Benchmark for Sr3CuIrO6 (C2/c)

Net moment
- calculated, r²SCAN: 0 μB/atom
- experiment: 0.05455 μB (saturation moment per atom, chain structure of alternating CuO4 plaquettes and IrO6 octahedra, magnetization)

Volume
- calculated, r²SCAN: 13.79 Å³/atom
- calculated, PET-OMat-S (machine-learned potential): 14.21 Å³/atom
- calculated, PBEsol: 13.57 Å³/atom
- experiment: 13.74 Å³/atom (diffraction)